Calculated properties

Ga3 In1 S4 (space group P3m1, trigonal) | rev-vdW-DF2 | ΔEf -0.68 eV per atom
TiSnSe4, sheet, +1.5% biaxial strain in its plane | GGA-PBEsol (remark: doubtful) | average DOS within approximately ±0.2 eV of the Fermi level 0.240 states/eV per atom
In1 Pd1 (space group P3m1, trigonal) | GGA-PBEsol | volume per atom 18.8 Å^3/atom
hcp Cd (space group P63/mmc, hexagonal), at 2 GPa | GGA-PBEsol | lattice constant a 2.942 Å | unit-cell parameter c 5.427 Å | crystallographic density Dx 9.178 g cm⁻³ | mean NN distance 2.942 Å | shortest center-to-vertex distance in the Cd coordination polyhedron 2.942 Å | largest Cd–ligand distance in the first coordination shell 3.201 Å [expt.: Cd (P63/mmc) at ambient pressure: density 8.64 g/cm³ (given as specific gravity); Cd (hcp, P63/mmc) at ambient pressure: a = 2.98, c = 5.62 Å (298 K)]
InAlN2 (space group P3m1), +0.5% biaxial strain in the (0001) plane | revPBE | theoretical min. direct gap 0.943 eV [expt.: Al0.5In0.5N (alloy, wurtzite, P63mc): optical gap 2.56 eV (film, sputtered on sapphire, degenerate n-type 10^20-10^21 cm-3, Burstein-Moss shifted)]
Cd1 S2 Zn1 (space group R3m, rhombohedral), -3% biaxial strain in the (0001) plane | AM05 | volume per atom 21.3 Å^3/atom
C1 Ge1 Se1 Zn1 (space group I212121, orthorhombic), +4.5% biaxial strain in the (100) plane | GGA-PBE | theoretical min. direct gap 0.562 eV
Ge4 Ni3 Pt1 (space group Pm, monoclinic) | SevenNet-l3i5 (machine-learned potential) | volume per atom 14.5 Å^3/atom
ZnSnO3 (space group C2/m), +2% uniaxial strain along [010] | GGA-PBEsol | strain energy Es 3.169 meV per atom | uniaxial stress σ (positive in tension) 4.252 GPa
Ge1 Si1 Sn2 (space group P-4m2, tetragonal), -0.5% uniaxial strain along [110] | r²SCAN | lattice constant a 4.289 Å | unit-cell parameter c 6.061 Å | crystallographic density Dx 5.036 g cm⁻³ | mean NN distance 2.618 Å | shortest center-to-vertex distance in the Si coordination polyhedron 2.611 Å | largest Si–ligand distance in the first coordination shell 2.611 Å
C2 Mo1 V1 (space group Pmma, orthorhombic), +0.5% biaxial strain in the (010) plane | GGA-PBE | average DOS within approximately ±0.2 eV of the Fermi level 0.624 states/eV per atom | strain energy Es 1.021 meV per atom | mean biaxial stress (tension positive) 3.441 GPa
Al1 F3 (space group Pm-3m, cubic), +1% biaxial strain in the (001) plane | WC | volume per atom 12.1 Å^3/atom [expt.: unstrained Al1 F3 (R-3c): volume 10.90 Å³/atom (diffraction)]